Relaxed structures from a DFT study of Pt on Zn's site in ZnSe (F-43m)

They can include metastable forms and reference structures, such as a clean host or a free molecule. Learned potentials proposed many of the starting structures, and made any amorphous part.

A periodic cell (PtSe27Zn26, charge +2), relaxed in r2SCAN with forces of up to 0.13 eV/Å left:
54
Lattice="-8.4998 0 8.4998 0 8.4998 8.4998 -8.4998 8.4998 0" pbc="T T T"
Zn -5.679 2.87 2.821
Zn -2.81 5.587 2.811
Zn -8.459 5.71 2.843
Zn -2.869 0.106 2.869
Zn -8.503 11.324 2.877
Zn -5.539 8.378 2.963
Se -4.247 4.221 4.252
Se -7.07 7.05 4.309
Se -9.899 9.91 4.289
Zn -2.954 8.39 5.543
Zn -5.632 0.103 5.628
Zn -2.822 2.867 5.681
Zn -5.686 5.585 5.693
Zn -11.325 5.685 5.676
Zn -8.49 8.493 5.706
Zn -5.684 11.341 5.685
Se -7.11 4.167 7.112
Se -9.905 7.058 7.095
Se -4.302 7.057 7.073
Se -12.714 9.908 7.1
Se -7.089 9.927 7.092
Se -9.902 12.777 7.095
Pt -8.498 0.219 8.504
Zn -14.16 5.712 8.541
Zn -8.499 5.651 8.5
Zn -2.84 5.71 8.453
Zn -11.295 8.493 8.509
Zn -5.704 8.496 8.492
Zn -14.127 11.321 8.495
Zn -8.498 11.349 8.501
Zn -2.876 11.326 8.501
Se -9.887 4.167 9.891
Se -12.693 7.052 9.928
Se -7.092 7.06 9.906
Se -9.909 9.926 9.91
Se -4.285 9.912 9.902
Se -12.733 12.771 9.921
Se -7.094 12.78 9.905
Se -9.874 15.694 9.879
Se -15.448 9.768 10.054
Zn -5.677 5.686 11.322
Zn -8.507 8.496 11.294
Zn -11.316 11.34 11.313
Se -9.925 7.056 12.696
Se -7.098 9.912 12.714
Se -12.75 9.957 12.749
Se -9.927 12.774 12.728
Se -12.748 15.589 12.748
Se -15.576 12.771 12.768
Zn -8.498 11.332 14.117
Zn -8.543 5.711 14.156
Se -10.044 9.784 15.448
Se -12.768 12.772 15.577
Se -15.623 15.697 15.625

A periodic cell (PtSe27Zn26, charge +2, atomic moments summing to 1.5 μB), relaxed in r2SCAN with forces of up to 0.13 eV/Å left:
54
Lattice="-8.4998 0 8.4998 0 8.4998 8.4998 -8.4998 8.4998 0" pbc="T T T"
Zn -2.857 2.883 0.051
Zn -5.631 5.634 0.054
Zn -5.657 2.835 2.84
Zn -2.85 5.679 2.845
Zn -2.852 0.065 2.853
Zn -0.052 2.886 2.864
Zn -8.445 5.631 2.873
Zn -5.647 8.486 2.855
Se -4.249 4.239 4.25
Se -7.081 7.085 4.254
Se -9.902 9.905 4.258
Zn -5.649 0.065 5.645
Zn -8.449 2.884 5.638
Zn -0.057 5.633 5.626
Zn -2.85 8.487 5.647
Zn -2.844 2.834 5.659
Zn -11.321 5.688 5.678
Zn -5.652 5.678 5.653
Zn -8.493 8.5 5.686
Zn -5.672 11.327 5.675
Se -7.082 4.269 7.083
Se -9.915 7.084 7.086
Se -4.251 7.087 7.081
Se -12.746 9.904 7.098
Se -7.081 9.914 7.083
Se -9.917 12.723 7.082
Zn -5.64 2.886 8.447
Zn -2.869 5.636 8.443
Zn -8.5 5.695 8.499
Zn -11.316 8.501 8.507
Zn -5.684 8.501 8.492
Zn -8.5 11.319 8.5
Pt -8.492 16.945 8.506
Se -9.916 4.269 9.919
Se -12.749 7.086 9.918
Se -7.084 7.084 9.915
Se -15.591 9.929 9.911
Se -9.917 9.914 9.918
Se -4.253 9.905 9.903
Se -12.751 12.748 9.931
Se -7.081 12.724 9.919
Se -9.921 15.535 9.925
Zn -5.678 5.69 11.321
Zn -8.507 8.501 11.314
Zn -11.325 11.327 11.326
Se -9.918 7.085 12.746
Se -7.096 9.905 12.743
Se -15.566 12.747 12.749
Se -12.748 9.929 12.751
Se -9.931 12.747 12.753
Se -12.748 15.581 12.751
Se -9.899 9.922 15.597
Se -12.745 12.747 15.571
Se -15.578 15.534 15.574

A periodic cell (PtSe27Zn26, charge +4), relaxed in r2SCAN:
54
Lattice="-8.4998 0 8.4998 0 8.4998 8.4998 -8.4998 8.4998 0" pbc="T T T"
Zn -2.853 2.859 0.073
Zn -5.633 5.632 0.051
Zn -5.656 2.86 2.82
Zn -2.855 5.664 2.834
Zn -2.895 0.08 2.903
Zn -0.089 2.87 2.885
Zn -8.428 5.615 2.897
Zn -5.64 8.445 2.869
Se -4.25 4.242 4.25
Se -7.09 7.084 4.275
Se -9.916 9.903 4.288
Zn -5.61 0.081 5.594
Zn -8.412 2.87 5.613
Zn -0.078 5.621 5.601
Zn -2.867 8.447 5.624
Zn -2.844 2.858 5.674
Zn -11.311 5.668 5.688
Zn -5.648 5.665 5.659
Zn -8.502 8.496 5.702
Zn -5.686 11.312 5.686
Se -7.087 4.258 7.084
Se -9.914 7.068 7.092
Se -4.251 7.09 7.091
Se -12.736 9.897 7.093
Se -7.086 9.905 7.091
Se -9.903 12.74 7.097
Zn -5.646 2.859 8.421
Zn -2.872 5.634 8.442
Zn -8.498 5.686 8.5
Zn -11.303 8.494 8.495
Zn -5.699 8.496 8.501
Zn -8.502 11.31 8.497
Pt -8.499 16.895 8.509
Se -9.91 4.258 9.916
Se -12.75 7.088 9.907
Se -7.083 7.07 9.911
Se -15.666 9.866 9.878
Se -9.915 9.904 9.909
Se -4.263 9.898 9.905
Se -12.758 12.726 9.924
Se -7.099 12.739 9.903
Se -9.913 15.593 9.965
Zn -5.688 5.67 11.311
Zn -8.499 8.496 11.293
Zn -11.317 11.312 11.307
Se -9.913 7.086 12.725
Se -12.752 9.935 12.748
Se -7.083 9.904 12.709
Se -15.565 12.726 12.746
Se -9.939 12.722 12.757
Se -12.75 15.539 12.751
Se -15.59 15.601 15.539
Se -9.826 9.856 15.62
Se -12.742 12.725 15.574

A periodic cell (PtSe27Zn26, atomic moments summing to 1.6 μB), relaxed in r2SCAN with forces of up to 0.19 eV/Å left:
54
Lattice="-8.4998 0 8.4998 0 8.4998 8.4998 -8.4998 8.4998 0" pbc="T T T"
Zn -2.824 0.019 2.827
Zn -2.812 5.61 2.813
Zn -8.495 5.704 2.817
Zn -5.585 8.428 2.917
Zn -8.473 11.319 2.858
Se -4.247 4.225 4.253
Se -7.072 7.05 4.285
Se -9.908 9.907 4.266
Zn -2.913 8.434 5.584
Zn -5.676 0.018 5.672
Zn -5.683 5.611 5.691
Zn -11.336 5.676 5.663
Zn -8.493 8.495 5.677
Zn -11.326 11.337 5.676
Se -7.099 4.185 7.102
Se -9.91 7.066 7.09
Se -4.275 7.054 7.077
Se -12.739 9.905 7.092
Se -7.082 9.916 7.085
Se -9.91 12.755 7.087
Pt -8.504 0.288 8.497
Zn -8.499 5.645 8.499
Zn -14.187 5.704 8.505
Zn -2.811 5.704 8.495
Zn -11.325 8.495 8.505
Zn -5.673 8.497 8.495
Zn -14.145 11.317 8.529
Zn -8.499 11.344 8.501
Zn -2.858 11.324 8.47
Se -9.896 4.186 9.901
Se -12.718 7.051 9.926
Se -7.088 7.068 9.911
Se -9.915 9.915 9.916
Se -4.257 9.907 9.911
Se -12.731 12.772 9.918
Se -7.086 12.756 9.916
Se -9.879 15.634 9.885
Se -15.439 9.886 10.064
Zn -5.665 5.676 11.335
Zn -8.504 8.497 11.323
Zn -11.328 11.347 11.326
Zn -5.671 11.338 11.325
Se -9.923 7.052 12.719
Se -12.75 9.943 12.749
Se -7.088 9.909 12.737
Se -9.92 12.773 12.729
Se -12.749 15.595 12.75
Se -15.582 12.772 12.769
Zn -8.527 11.325 14.136
Zn -8.504 5.706 14.184
Zn -14.173 11.348 14.171
Se -10.063 9.903 15.432
Se -12.769 12.773 15.58
Se -15.616 15.635 15.62

A periodic cell (PtSe27Zn26, charge -2), relaxed in r2SCAN with forces of up to 0.15 eV/Å left:
54
Lattice="-8.4998 0 8.4998 0 8.4998 8.4998 -8.4998 8.4998 0" pbc="T T T"
Zn -2.408 2.481 0.193
Zn -5.811 8.484 2.677
Se -4.248 4.232 4.233
Se -7.117 7.061 4.208
Se -9.89 9.915 4.256
Zn -3.06 8.221 5.426
Zn -5.711 5.654 5.619
Zn -8.476 8.494 5.667
Zn -11.307 11.339 5.668
Zn -8.355 2.542 6.006
Se -7.027 4.272 7.111
Se -4.291 6.975 7.093
Se -9.886 7.055 7.095
Se -12.723 9.916 7.087
Se -7.044 9.891 7.095
Se -9.888 12.745 7.09
Pt -8.826 1.052 8.133
Zn -8.454 5.675 8.524
Zn -11.316 8.494 8.502
Zn -5.605 8.502 8.509
Zn -8.468 11.331 8.51
Zn -14.107 11.372 8.549
Zn -11.245 14.21 8.573
Se -12.786 7.07 9.859
Se -9.888 9.891 9.936
Se -15.63 10.001 9.851
Se -7.081 12.767 9.902
Se -9.855 15.679 9.853
Se -9.873 4.283 9.963
Se -7.023 7.071 9.954
Se -4.202 9.868 9.979
Se -12.668 12.743 9.964
Zn -11.382 5.662 11.266
Zn -5.678 11.333 11.3
Zn -8.635 14.174 11.287
Zn -8.47 8.498 11.367
Zn -11.276 11.323 11.426
Zn -16.93 11.377 11.371
Zn -14.106 14.149 11.38
Zn -11.283 16.891 11.357
Se -12.886 9.851 12.601
Se -9.901 6.982 12.681
Se -7.015 9.878 12.771
Se -15.521 12.748 12.818
Se -9.787 12.668 12.815
Se -12.673 15.505 12.826
Zn -14.058 11.337 14.211
Zn -11.289 14.007 14.217
Zn -16.92 14.217 14.225
Zn -14.144 16.908 14.201
Se -10.506 10.021 14.992
Se -15.662 15.704 15.622
Se -12.689 12.678 15.707
Zn -14.218 14.195 16.834

A periodic cell (PtSe27Zn26, charge -1, atomic moments summing to 0.8 μB), relaxed in r2SCAN with forces of up to 0.16 eV/Å left:
54
Lattice="-8.4998 0 8.4998 0 8.4998 8.4998 -8.4998 8.4998 0" pbc="T T T"
Se -7.077 7.063 4.25
Se -9.907 9.904 4.236
Se -4.249 4.227 4.251
Zn -5.67 5.659 5.674
Zn -8.494 8.497 5.654
Zn -11.34 11.303 5.663
Zn -8.494 14.173 5.693
Se -7.082 4.231 7.087
Se -9.915 7.079 7.086
Se -4.242 7.065 7.081
Se -12.769 9.903 7.093
Se -7.076 9.906 7.079
Se -9.925 12.715 7.075
Pt -8.498 0.185 8.501
Zn -8.499 5.657 8.499
Zn -11.349 8.497 8.505
Zn -5.651 8.498 8.494
Zn -14.164 11.345 8.541
Zn -8.5 11.331 8.499
Zn -11.299 14.177 8.509
Zn -5.7 14.176 8.487
Se -9.914 4.232 9.916
Se -12.756 7.064 9.92
Se -7.083 7.08 9.916
Se -9.921 9.906 9.922
Se -4.23 9.904 9.909
Se -7.073 12.716 9.925
Se -12.73 12.772 9.923
Se -9.865 15.557 9.877
Se -15.493 9.974 10.015
Zn -11.33 5.659 11.326
Zn -14.157 8.509 11.345
Zn -8.506 8.498 11.346
Zn -16.964 11.348 11.339
Zn -11.341 11.343 11.341
Zn -5.662 11.304 11.336
Zn -14.157 14.177 11.341
Zn -8.507 14.172 11.306
Zn -11.282 16.967 11.284
Se -9.923 12.77 12.734
Se -9.92 7.063 12.752
Se -12.748 9.92 12.751
Se -7.089 9.904 12.766
Se -15.574 12.772 12.767
Se -12.748 15.606 12.751
Zn -11.34 8.512 14.155
Zn -14.158 11.344 14.158
Zn -8.536 11.348 14.161
Zn -11.343 14.175 14.157
Zn -14.218 16.965 14.215
Se -10.002 9.975 15.489
Se -12.766 12.771 15.577
Se -15.632 15.555 15.624
Zn -11.334 11.345 16.958

A periodic cell (PtSe27Zn26, charge +1, atomic moments summing to 0.8 μB), relaxed in r2SCAN with forces of up to 0.14 eV/Å left:
54
Lattice="-8.4998 0 8.4998 0 8.4998 8.4998 -8.4998 8.4998 0" pbc="T T T"
Zn -5.687 2.876 2.814
Zn -2.798 5.576 2.806
Zn -8.489 5.73 2.828
Zn -2.873 0.08 2.871
Zn -8.483 11.295 2.869
Zn -5.533 8.369 2.964
Se -4.248 4.227 4.253
Se -7.072 7.047 4.307
Se -9.909 9.914 4.289
Zn -2.958 8.38 5.543
Zn -5.628 0.079 5.627
Zn -2.813 2.874 5.686
Zn -5.698 5.577 5.698
Zn -11.329 5.676 5.67
Zn -8.495 8.495 5.699
Zn -5.682 11.347 5.683
Se -7.113 4.149 7.11
Se -4.306 7.05 7.074
Se -9.905 7.055 7.095
Se -12.71 9.915 7.09
Se -7.09 9.927 7.092
Se -9.9 12.798 7.099
Pt -8.496 0.284 8.504
Zn -8.5 5.633 8.499
Zn -14.169 5.728 8.514
Zn -2.83 5.728 8.481
Zn -11.301 8.496 8.504
Zn -5.698 8.497 8.496
Zn -14.137 11.293 8.511
Zn -2.869 11.299 8.485
Zn -8.498 11.361 8.501
Se -9.884 4.15 9.891
Se -12.687 7.044 9.928
Se -7.094 7.056 9.907
Se -9.907 9.927 9.909
Se -4.288 9.918 9.912
Se -12.735 12.766 9.913
Se -7.097 12.8 9.903
Se -9.897 15.721 9.896
Se -15.425 9.783 10.078
Zn -5.672 5.677 11.327
Zn -8.504 8.498 11.302
Zn -11.319 11.346 11.314
Se -9.923 7.051 12.697
Se -7.088 9.917 12.713
Se -9.92 12.77 12.728
Se -12.749 15.583 12.749
Se -12.749 9.954 12.75
Se -15.581 12.768 12.768
Zn -8.521 11.3 14.124
Zn -8.513 5.728 14.17
Se -10.069 9.797 15.43
Se -12.765 12.769 15.584
Se -15.599 15.719 15.605

A periodic cell (PtSe27Zn26, charge +1, atomic moments summing to 2.3 μB), relaxed in r2SCAN with forces of up to 0.13 eV/Å left:
54
Lattice="-8.4998 0 8.4998 0 8.4998 8.4998 -8.4998 8.4998 0" pbc="T T T"
Zn -2.85 2.857 0.04
Zn -5.634 5.647 0.035
Zn -5.668 2.851 2.833
Zn -0.038 2.859 2.85
Zn -2.84 5.672 2.84
Zn -2.861 0.049 2.859
Zn -8.468 5.647 2.865
Zn -5.646 8.482 2.853
Se -4.249 4.245 4.251
Se -7.083 7.087 4.258
Se -9.914 9.914 4.261
Zn -5.639 0.049 5.639
Zn -0.034 5.648 5.635
Zn -2.852 8.481 5.649
Zn -8.463 2.857 5.65
Zn -2.833 2.85 5.666
Zn -11.325 5.677 5.675
Zn -5.661 5.672 5.658
Zn -8.5 8.505 5.679
Zn -5.67 11.331 5.671
Se -7.083 4.26 7.083
Se -9.916 7.081 7.085
Se -4.259 7.087 7.083
Se -12.738 9.914 7.084
Se -7.082 9.915 7.082
Se -9.909 12.746 7.09
Zn -5.649 2.86 8.459
Zn -2.865 5.649 8.463
Zn -8.5 5.683 8.5
Zn -11.321 8.506 8.499
Zn -5.68 8.506 8.499
Zn -8.499 11.328 8.5
Pt -8.494 16.955 8.504
Se -9.915 4.261 9.918
Se -12.74 7.087 9.917
Se -7.082 7.082 9.918
Se -15.572 9.93 9.925
Se -9.917 9.916 9.918
Se -4.261 9.914 9.918
Se -12.753 12.741 9.924
Se -7.088 12.748 9.912
Se -9.953 15.545 9.952
Zn -5.675 5.677 11.324
Zn -8.5 8.507 11.32
Zn -11.328 11.331 11.329
Se -9.915 7.087 12.742
Se -7.083 9.914 12.741
Se -15.574 12.741 12.746
Se -12.748 9.923 12.752
Se -9.924 12.74 12.757
Se -12.748 15.573 12.75
Se -15.544 15.545 15.547
Se -9.92 9.925 15.581
Se -12.741 12.74 15.577

A periodic cell (PtSe27Zn26, charge +3, atomic moments summing to 0.7 μB), relaxed in r2SCAN:
54
Lattice="-8.4998 0 8.4998 0 8.4998 8.4998 -8.4998 8.4998 0" pbc="T T T"
Zn -2.861 2.844 0.05
Zn -5.635 5.654 0.043
Zn -5.666 2.863 2.823
Zn -2.843 5.646 2.829
Zn -2.891 0.082 2.894
Zn -0.064 2.848 2.867
Zn -8.448 5.649 2.879
Zn -5.619 8.437 2.89
Se -4.248 4.236 4.251
Se -7.083 7.074 4.282
Se -9.911 9.903 4.282
Zn -5.615 0.082 5.601
Zn -8.445 2.848 5.629
Zn -0.059 5.652 5.62
Zn -2.883 8.442 5.61
Zn -2.836 2.861 5.674
Zn -5.659 5.646 5.667
Zn -11.314 5.667 5.686
Zn -8.498 8.494 5.702
Zn -5.685 11.315 5.684
Se -7.096 4.231 7.093
Se -9.912 7.067 7.088
Se -4.268 7.079 7.086
Se -12.729 9.9 7.09
Se -7.087 9.909 7.091
Se -9.903 12.752 7.097
Zn -5.645 2.844 8.441
Zn -2.866 5.657 8.45
Zn -8.5 5.68 8.499
Zn -11.305 8.493 8.499
Zn -5.696 8.495 8.499
Zn -8.499 11.32 8.5
Pt -8.497 16.95 8.504
Se -9.905 4.231 9.903
Se -12.731 7.077 9.913
Se -7.087 7.068 9.909
Se -15.59 9.826 9.922
Se -9.913 9.909 9.908
Se -4.272 9.902 9.91
Se -12.752 12.733 9.924
Se -7.097 12.753 9.903
Se -9.921 15.613 9.941
Zn -5.688 5.669 11.311
Zn -8.501 8.496 11.295
Zn -11.316 11.316 11.313
Se -9.918 7.077 12.718
Se -12.751 9.936 12.748
Se -7.089 9.905 12.716
Se -15.572 12.733 12.749
Se -9.932 12.732 12.75
Se -12.751 15.544 12.749
Se -9.907 9.831 15.581
Se -12.749 12.732 15.57
Se -15.574 15.613 15.565

A periodic cell (PtSe27Zn26, charge -1, atomic moments summing to 0.8 μB), relaxed in r2SCAN with forces of up to 0.20 eV/Å left:
54
Lattice="-8.4998 0 8.4998 0 8.4998 8.4998 -8.4998 8.4998 0" pbc="T T T"
Zn -2.838 5.646 2.836
Zn -8.531 5.757 2.784
Zn -2.852 0.014 2.856
Zn -5.597 8.41 2.918
Zn -8.532 11.319 2.858
Se -4.275 4.241 4.278
Se -7.097 7.059 4.301
Se -9.948 9.923 4.298
Zn -2.911 8.416 5.615
Zn -5.718 5.614 5.717
Zn -8.519 8.511 5.691
Zn -11.354 11.351 5.718
Se -7.126 4.186 7.128
Se -9.937 7.068 7.1
Se -4.298 7.053 7.101
Se -12.777 9.907 7.105
Se -7.096 9.925 7.098
Se -9.924 12.775 7.103
Zn -8.529 5.654 8.521
Zn -2.775 5.762 8.535
Zn -11.36 8.503 8.518
Zn -5.689 8.509 8.518
Zn -2.865 11.312 8.514
Zn -8.517 11.364 8.518
Zn -14.169 11.315 8.563
Pt -8.712 0.689 8.735
Se -9.939 4.226 9.93
Se -12.75 7.038 9.919
Se -7.103 7.07 9.931
Se -9.929 9.914 9.928
Se -4.295 9.918 9.95
Se -12.72 12.791 9.915
Se -7.101 12.774 9.926
Se -9.887 15.744 9.9
Se -15.426 9.96 10.165
Zn -11.343 11.356 11.339
Zn -8.527 8.498 11.357
Zn -5.714 11.348 11.351
Zn -14.175 14.16 11.352
Se -9.915 12.785 12.722
Se -9.924 7.038 12.756
Se -12.746 9.919 12.76
Se -7.101 9.901 12.769
Se -15.598 12.76 12.774
Se -12.763 15.582 12.757
Zn -8.557 11.312 14.16
Zn -14.171 11.353 14.168
Zn -16.924 14.216 14.23
Zn -11.357 14.159 14.163
Zn -14.216 16.941 14.214
Se -10.138 9.958 15.437
Se -12.77 12.759 15.593
Se -15.636 15.646 15.64
Zn -14.229 14.212 16.923

A periodic cell (PtSe27Zn26, charge -2), relaxed in r2SCAN with forces of up to 0.22 eV/Å left:
54
Lattice="-8.4998 0 8.4998 0 8.4998 8.4998 -8.4998 8.4998 0" pbc="T T T"
Zn -2.155 2.242 0.457
Zn -2.9 5.665 2.799
Zn -5.755 8.482 2.803
Zn -8.447 11.391 2.954
Se -4.284 4.239 4.254
Se -7.137 7.045 4.251
Se -9.944 9.904 4.278
Zn -2.976 8.365 5.517
Zn -2.852 2.837 5.685
Zn -5.744 5.639 5.678
Zn -8.517 8.496 5.681
Se -7.131 4.198 7.078
Se -4.292 7.017 7.076
Se -9.939 7.059 7.101
Se -12.782 9.915 7.092
Se -7.08 9.899 7.103
Se -9.94 12.756 7.099
Pt -8.772 0.743 8.386
Zn -8.507 5.65 8.503
Zn -11.375 8.491 8.508
Zn -5.631 8.504 8.502
Zn -14.236 11.296 8.545
Zn -8.509 11.343 8.506
Zn -11.327 14.188 8.583
Se -12.812 7.071 9.898
Se -7.075 7.07 9.92
Se -9.944 9.908 9.919
Se -12.788 12.732 9.928
Se -7.106 12.773 9.895
Se -9.932 15.638 9.877
Se -9.876 4.282 10.008
Se -4.219 9.864 9.976
Se -15.611 9.971 10.018
Zn -8.522 8.495 11.329
Zn -5.674 11.355 11.277
Zn -8.616 14.204 11.263
Zn -11.376 11.329 11.363
Zn -14.177 14.155 11.374
Zn -11.346 16.875 11.38
Se -9.935 7.022 12.702
Se -12.861 9.898 12.697
Se -7.059 9.899 12.7
Se -9.942 12.761 12.722
Se -12.768 15.525 12.83
Se -15.555 12.786 12.872
Zn -8.509 11.275 14.117
Zn -14.225 16.957 14.199
Zn -14.082 11.389 14.263
Zn -11.402 14.053 14.251
Zn -16.977 14.259 14.254
Se -10.249 10.024 15.141
Se -12.709 12.693 15.747
Se -15.707 15.746 15.652
Zn -14.241 14.216 16.834

A periodic cell (PtSe27Zn26, charge -2), relaxed in r2SCAN with forces of up to 0.18 eV/Å left:
54
Lattice="-8.4998 0 8.4998 0 8.4998 8.4998 -8.4998 8.4998 0" pbc="T T T"
Zn -5.665 2.882 2.815
Zn -8.536 5.793 2.755
Zn -11.259 8.509 2.779
Zn -5.582 8.461 2.961
Zn -8.505 11.383 2.952
Se -4.235 4.288 4.249
Se -7.073 7.067 4.3
Se -9.948 9.948 4.308
Zn -2.841 2.9 5.719
Zn -5.623 5.704 5.711
Zn -8.49 8.534 5.672
Se -7.122 4.293 7.02
Se -12.77 9.895 7.014
Se -9.927 7.103 7.088
Se -4.201 7.12 7.099
Se -7.067 9.954 7.082
Se -9.909 12.819 7.103
Zn -6.344 2.222 8.032
Pt -8.12 0.574 8.507
Zn -11.283 2.848 8.451
Zn -8.497 5.68 8.501
Zn -11.37 8.545 8.495
Zn -5.639 8.535 8.49
Zn -8.501 11.39 8.49
Zn -11.282 14.256 8.659
Se -12.807 12.734 9.759
Se -9.789 15.766 9.834
Se -9.884 4.249 9.938
Se -12.74 7.09 9.926
Se -7.078 7.109 9.904
Se -9.93 9.952 9.896
Se -4.229 9.96 9.911
Se -7.07 12.804 9.9
Se -15.368 10.08 10.337
Zn -11.429 11.44 11.245
Zn -14.107 14.115 11.243
Zn -11.293 5.7 11.321
Zn -8.502 8.547 11.317
Se -9.945 12.82 12.642
Se -7.075 9.953 12.724
Se -12.717 15.574 12.655
Se -9.894 7.113 12.752
Se -12.675 9.961 12.801
Se -15.559 12.845 12.801
Zn -5.646 8.436 14.08
Zn -14.138 11.387 14.149
Zn -8.579 11.42 14.079
Zn -11.328 14.198 14.123
Zn -11.269 8.575 14.207
Zn -16.939 14.268 14.23
Se -9.888 10.002 15.529
Se -12.719 12.79 15.581
Se -15.547 15.67 15.583
Zn -14.182 14.24 16.93

A periodic cell (PtSe27Zn26, charge -1, atomic moments summing to 0.8 μB), relaxed in r2SCAN with forces of up to 0.16 eV/Å left:
54
Lattice="-8.4998 0 8.4998 0 8.4998 8.4998 -8.4998 8.4998 0" pbc="T T T"
Zn -2.813 5.599 2.789
Zn -5.64 8.412 2.859
Se -4.239 4.216 4.237
Se -9.9 9.888 4.234
Se -7.089 7.025 4.254
Zn -2.967 8.368 5.562
Zn -5.68 5.626 5.666
Zn -14.135 8.486 5.666
Zn -8.49 8.477 5.654
Zn -11.287 11.334 5.654
Zn -5.685 11.333 5.667
Zn -8.43 2.695 5.786
Se -7.046 4.212 7.11
Se -4.27 7.006 7.1
Se -9.904 7.05 7.089
Se -12.702 9.912 7.068
Se -7.084 9.887 7.088
Se -9.9 12.757 7.088
Pt -8.34 0.692 8.195
Zn -8.488 5.632 8.496
Zn -11.316 8.495 8.497
Zn -5.662 8.474 8.498
Zn -14.082 11.34 8.524
Zn -8.491 11.341 8.498
Zn -2.894 11.299 8.471
Zn -11.261 14.209 8.585
Se -9.905 4.167 9.88
Se -12.724 7.042 9.902
Se -7.082 7.047 9.927
Se -9.904 9.904 9.923
Se -4.253 9.873 9.931
Se -7.094 12.758 9.916
Se -9.846 15.622 9.887
Se -15.392 9.934 9.994
Se -12.691 12.755 9.956
Zn -8.492 8.494 11.337
Zn -16.954 11.286 11.313
Zn -5.673 11.332 11.302
Zn -8.606 14.166 11.32
Zn -11.285 16.913 11.297
Zn -11.304 11.333 11.383
Zn -14.148 14.147 11.352
Se -9.927 7.036 12.71
Se -12.796 9.901 12.73
Se -7.048 9.889 12.736
Se -9.865 12.692 12.806
Se -15.602 12.759 12.769
Se -12.725 15.55 12.765
Zn -8.484 5.73 14.212
Zn -11.317 14.114 14.165
Se -10.187 9.934 15.342
Se -12.812 12.774 15.594
Se -15.634 15.725 15.603
Zn -14.253 14.246 16.974

A periodic cell (PtSe64Zn63, charge +2), relaxed in r2SCAN:
128
Lattice="-11.333 0 11.333 0 11.333 11.333 -11.333 11.333 0" pbc="T T T"
Zn -5.675 5.674 0.006
Zn -2.821 5.622 2.82
Zn -8.502 5.679 2.831
Zn -11.292 8.545 2.841
Zn -5.631 8.451 2.846
Zn -2.864 0.085 2.864
Zn -11.333 14.151 2.869
Zn -8.358 11.246 2.978
Se -4.248 4.23 4.248
Se -7.078 7.063 4.256
Se -9.896 9.901 4.301
Se -12.735 12.742 4.281
Zn -2.848 8.452 5.63
Zn -5.667 0.039 5.666
Zn -2.836 2.853 5.689
Zn -5.667 5.647 5.666
Zn -11.328 5.675 5.657
Zn -0.009 5.674 5.673
Zn -14.159 8.517 5.677
Zn -8.486 8.451 5.704
Zn -11.32 11.327 5.712
Zn -5.667 11.287 5.666
Zn -8.494 14.164 5.694
Se -7.086 4.23 7.085
Se -9.922 7.052 7.108
Se -4.255 7.063 7.078
Se -12.745 9.907 7.099
Se -7.092 9.896 7.093
Se -15.572 12.745 7.095
Se -9.91 12.754 7.099
Se -12.743 15.589 7.096
Zn -2.975 11.253 8.356
Zn -8.471 0.084 8.466
Zn -5.646 2.852 8.498
Zn -8.513 5.622 8.512
Zn -14.167 5.678 8.499
Zn -2.833 5.677 8.501
Zn -16.99 8.518 8.508
Zn -11.328 8.492 8.514
Zn -5.701 8.453 8.487
Zn -14.153 11.335 8.514
Zn -8.505 11.322 8.505
Zn -11.332 14.169 8.513
Zn -5.695 14.165 8.492
Zn -8.512 17.019 8.511
Se -9.938 4.181 9.938
Se -12.745 7.065 9.921
Se -7.107 7.053 9.921
Se -15.568 9.907 9.922
Se -9.92 9.911 9.919
Se -4.297 9.905 9.896
Se -18.388 12.741 9.931
Se -12.745 12.752 9.921
Se -7.1 12.754 9.91
Se -15.571 15.588 9.923
Se -9.918 15.596 9.918
Se -12.742 18.445 9.923
Pt -11.335 0.222 11.334
Zn -11.334 5.657 11.332
Zn -5.66 5.673 11.324
Zn -14.152 8.492 11.338
Zn -8.516 8.493 11.327
Zn -2.838 8.547 11.288
Zn -16.956 11.327 11.346
Zn -11.334 11.332 11.332
Zn -5.712 11.328 11.319
Zn -19.801 14.149 11.334
Zn -14.154 14.169 11.334
Zn -8.514 14.17 11.332
Zn -2.869 14.151 11.33
Zn -11.333 17.004 11.333
Zn -19.829 8.546 11.374
Se -12.728 4.18 12.728
Se -15.559 7.052 12.745
Se -9.922 7.066 12.744
Se -12.748 9.911 12.746
Se -7.1 9.908 12.743
Se -4.28 12.743 12.735
Se -9.922 12.752 12.744
Se -12.749 15.596 12.748
Se -7.097 15.589 12.742
Se -9.925 18.446 12.742
Se -15.563 18.455 12.741
Se -12.7 21.365 12.706
Se -18.368 9.902 12.77
Se -15.568 12.754 12.756
Se -18.414 15.571 12.766
Se -21.125 12.618 12.878
Zn -11.34 8.493 14.15
Zn -8.501 5.679 14.165
Zn -5.678 8.518 14.156
Zn -14.162 11.322 14.16
Zn -8.515 11.335 14.15
Zn -16.973 14.164 14.173
Zn -11.335 14.17 14.152
Zn -5.69 14.186 14.167
Zn -14.156 17.019 14.154
Se -12.745 7.053 15.558
Se -15.574 9.896 15.573
Se -9.923 9.908 15.566
Se -7.095 12.745 15.57
Se -18.368 12.769 15.632
Se -12.757 12.754 15.565
Se -21.232 15.572 15.587
Se -15.576 15.611 15.574
Se -9.924 15.59 15.569
Se -18.417 18.429 15.581
Se -12.744 18.454 15.562
Se -15.574 21.261 15.573
Zn -8.509 8.517 16.986
Zn -11.347 11.328 16.953
Zn -14.174 14.165 16.97
Zn -8.499 14.187 16.975
Zn -17 17.014 16.999
Se -12.771 9.904 18.366
Se -9.931 12.744 18.384
Se -15.634 12.77 18.365
Se -18.425 15.611 18.424
Se -12.768 15.574 18.409
Se -15.584 18.429 18.416
Se -21.257 18.454 18.435
Se -18.426 21.26 18.424
Zn -11.378 8.545 19.823
Zn -11.335 14.155 19.793
Se -12.873 12.626 21.12
Se -15.588 15.572 21.232
Se -18.438 18.455 21.256
Se -21.299 21.366 21.295
